| Compound | Space group | System | experiment | Functional | Remark | Result |
|---|---|---|---|---|---|---|
| GaInAl2O6 | #187 | - | - | DFT (PBEsol) | doubtful | hole effective mass (harmonic mean over directions) 1.834 mₑ |
| InTi3N4 | #221 | - | - | SevenNet-l3i5 (machine-learned potential) | without LO-TO splitting | highest-frequency Γ mode without LO–TO splitting 600 cm^-1 |
| MoSSe | #187 | -0.8% biaxial strain in the (0001) plane | - | PBE+D3(BJ) | - | out-of-plane strain ε_⊥ for the (0001) orientation 0.300 % |
| C | Fd-3m | - | highest zone-centre phonon = 1332 cm⁻¹ (diamond, single crystal, T2g, Raman) | DFT-LDA | without LO-TO splitting | highest-frequency Γ mode without LO–TO splitting 1332 cm^-1 |
| ordered Sn0.2Si0.8C | #156 | -3% uniaxial strain along [1-100] | - | DFT (PBE) | - | theoretical smallest direct gap 2.153 eV |
| MgSnCd2S4 | #25 | - | - | DFT (PBE) | - | theoretical smallest direct gap 1.738 eV |
| Ga3Al5Te4Se4 | - | free-standing 2D crystal, +0.8% biaxial strain in its plane | - | DFT (PBE) | doubtful | IP 5.13 eV |
| GeSb2Se2Te2 | - | free-standing 2D crystal, +2.4% biaxial strain in its plane | - | HSE06@PBE | - | theoretical smallest direct gap 0.926 eV |
| ordered In0.75Al0.25N | #6 | +3% biaxial strain in the (001) plane | - | DFT (PBEsol) | - | theoretical smallest direct gap 0.157 eV |
| Al4FeMnO8 | #119 | - | - | r2SCAN meta-GGA | - | theoretical band gap on the k-point mesh, which may exceed the true gap (0 if below 0.1 eV) 0.00 eV |
| AlInCu2O4 | #10 | - | - | revPBE | doubtful: it includes the strain energy of another functional's geometry | ΔE_f -1.40 eV/atom |
| Au2CuIn3Sn6 | Cm | - | - | MACE-MPA-0 (machine-learned potential) | - | G_VRH 6.61 GPa; Hill-averaged Young's modulus 18.92 GPa |
| GaAl2ScO6 | #146 | +3.38% shear strain between [1-100] and [0001] | - | DFT (PBEsol) | - | theoretical smallest direct gap 4.410 eV |
| InGaSe2 | - | sheet, +0.75% biaxial strain in its plane | - | HSE06+D3(BJ) | doubtful | electron affinity (EA) 3.91 eV |
| B2NP | #8 | - | - | DFT (PBEsol) | - | shortest B–X distance (X in the first shell) 1.542 Å; longest center-to-vertex distance in the B coordination polyhedron 1.936 Å |
| ordered In0.125Al0.875N | #6 | - | - | HSE06@PBE | - | theoretical energy band gap 4.06 eV |
| CsKTeCl6 | F-43m | +1.5% biaxial strain in the (111) plane | - | vdW-DF-C09 | - | average volume per atom 28.4 A^3/atom |
| Cd3Hg2ZnTe6 | P3m1 | - | - | r2SCAN meta-GGA | - | average volume per atom 34.2 A^3/atom |
| NbTa5C6 | #47 | +3% biaxial strain in the (001) plane, other dimensions held | - | DFT (PBE) | - | mean nearest-neighbour distance 2.268 Å; shortest C–X distance (X in the first shell) 2.260 Å; longest center-to-vertex distance in the C coordination polyhedron 2.309 Å |
| Zr2HfN3 | #10 | +1.5% biaxial strain in the (001) plane | - | DFT (PBE) | - | average volume per atom 12.2 A^3/atom |
| Cu2MgSe2 | #115 | - | - | PET-MAD-S 1.6 (machine-learned potential) | - | lowest ω_opt(Γ) (< 0 if imaginary) 71.72 cm^-1 |
| SnF4 | I4/mmm | +1.6% biaxial strain in the (001) plane | unstrained SnF4 (I4/mmm): volume = 13.01 Å³/atom (diffraction) | rev-vdW-DF2 | - | average volume per atom 13.8 A^3/atom |
| Hf7ZrC8 | C2/m | at 5 GPa | - | DFT-LDA | - | theoretical energy band gap 0.00 eV |
| InCu2ScO4 | #12 | - | - | r2SCAN meta-GGA | - | theoretical smallest direct gap 1.606 eV |
| PdTa | #129 | - | - | optB88-vdW | - | density of states within about 0.2 eV of the Fermi energy 0.610 states/eV per atom; average Fermi velocity 4.259 10⁵ m/s |
| AlGa2ScO6 | #146 | - | - | DFT (PBE) | - | ΔE_f -2.48 eV/atom |
| ordered Sn0.5Si0.5C | #186 | -1.5% uniaxial strain along [11-20] | - | DFT (PBEsol) | - | lattice parameter along the a axis 3.318 Å; unit cell dimension c 10.94 Å; density ρ 5.490 g cm⁻³; mean nearest-neighbour distance 1.944 Å; shortest Sn–X distance (X in the first shell) 2.089 Å; longest center-to-vertex distance in the Sn coordination polyhedron 2.193 Å |
| ZnSnTe2 | #166 | at 2 GPa | - | RPBE | - | density of states within about 0.2 eV of the Fermi energy 0.256 states/eV per atom; average Fermi velocity 6.676 10⁵ m/s |
| 2H-ZnS | - | -2.4% biaxial strain in the (0001) plane, other dimensions held | - | DFT (PBEsol) | - | mean nearest-neighbour distance 2.282 Å; shortest Zn–X distance (X in the first shell) 2.282 Å; longest center-to-vertex distance in the Zn coordination polyhedron 2.291 Å |
| GaInSc2O6 | #146 | +1% biaxial strain in the (0001) plane | - | PW91 | - | electron effective mass m* 0.43 mₑ |
| rock-salt LaSb | Fm-3m | +0.5% biaxial strain in the (001) plane | - | revPBE+D3(BJ)-ATM | without LO-TO splitting | highest-frequency Γ mode without LO–TO splitting 131 cm^-1 |
| AuScI4 | C2/m | - | - | PBE0 | - | theoretical energy band gap 1.89 eV |